- (100) ordered Sn0.5Si0.5O2 surface (space group Pmn2_1), 7.4-Å-thick slab: HSE06@PBE calculated band gap 2.24 eV
- (11-20) ordered Si0.5Ge0.5 surface (space group R-3m), H-terminated 7.9 Å slab: DFT (PBE) calculated band gap 1.14 eV [lab value: Si0.5Ge0.5 (alloy, amorphous): optical gap = 1.43 eV (film, hydrogenated a-Si,Ge:H, about 50 at.% Ge, magnetron sputtered, Tauc plot)]
- SrMgF4 (space group Cmc21): PBE0@PBE calculated band gap 9.63 eV
- Ag1 Au1 Cu2 Sn2 (space group I4mm): PBE+D3(BJ) calculated band gap 0.00 eV
- (11-20) CuPt-type In0.5Al0.5P surface, 4.0-Å-thick slab: HSE06 hybrid DFT calculated band gap 2.81 eV [lab value: In0.5Al0.5P (alloy, F-43m): smallest direct gap = 2.61 eV (film, 6e+17 carriers per cm³, p-type cladding layer in laser structure, photoreflectance)]
- (10-10) hexagonal CdSe surface, 11.2-Å-thick slab: HSE06@PBE calculated band gap 1.93 eV [lab value: bulk CdSe (P63mc): band gap = 1.7 eV (bulk)]
- Cd3 Se1 Te2 (space group P31m): BLYP calculated band gap 0.15 eV
- (11-20) Cd1 Pb1 Te2 surface (space group R-3m), 6.6-Å-thick slab: DFT (PBEsol) (remark: doubtful: the gap is so narrow that the bands may be crossed or inverted) calculated band gap 0.07 eV
- MnP-type CrP (space group Pnma), (001) surface, 5.9 Å film: DFT (PBEsol) (remark: doubtful) calculated band gap 0.00 eV
- (100) ordered Ge0.5Si0.5O2 surface (space group P-42_1m), 6.5-Å-thick slab: DFT (PBEsol) calculated band gap 2.85 eV
- (110) Fe3 Pd1 surface (space group Fm-3m), 4.1-Å-thick slab: DFT (PBE) calculated band gap 0.00 eV
- (100) ordered GaP0.5As0.5 surface (space group Pmn2_1), 4.0-Å-thick slab: HSE06@PBE calculated band gap 2.62 eV [lab value: bulk GaP0.5As0.5 (alloy, F-43m): band gap = 2.0 eV (300 K)]
- Sn2GeSi (space group R3m): HSEsol calculated band gap 0.48 eV
- Pd1 Te2 (space group P-3m1): optB88-vdW calculated band gap 0.00 eV [lab value: band gap = 0 eV (C6, a metal, no gap)]
- (100) Mg2 N4 Si1 Sn1 surface (space group I-4), 4.7-Å-thick slab: DFT (PBEsol) calculated band gap 0.88 eV
- (110) full-Heusler Co2FeAl surface, 6.0-Å-thick slab: WC calculated band gap 0.00 eV
- Sb, (0001)-oriented film, around 11 angstroms thick, outermost antimony swapped out for bismuth: PBE+D3(BJ) calculated band gap 0.00 eV
- (100) Cs5 Sb3 Sr2 surface (space group I4/mmm), 11.7-Å-thick slab: DFT (PBEsol) calculated band gap 0.19 eV
- Bi1 Ge2 Sb1 Se1 Te4 (space group Cm): r2SCAN meta-GGA (remark: doubtful: so small a gap may close between the k-points) calculated band gap 0.06 eV
- (0001) β-Ge3N4 surface (space group P6_3/m), 6.2-Å-thick slab: DFT (PBEsol) calculated band gap 1.23 eV
- Ag2Sb2TeSe3 (space group I4/mmm): DFT-LDA calculated band gap 0.00 eV
- C1 Ge2 Si3 (space group I-4m2): DFT (PBEsol) calculated band gap 0.00 eV
- InAlPAs (space group Pmm2): r2SCAN meta-GGA calculated band gap 1.51 eV
- Cl1 Cs1 O3 (space group Pmn2_1): HSE06@PBE calculated band gap 6.97 eV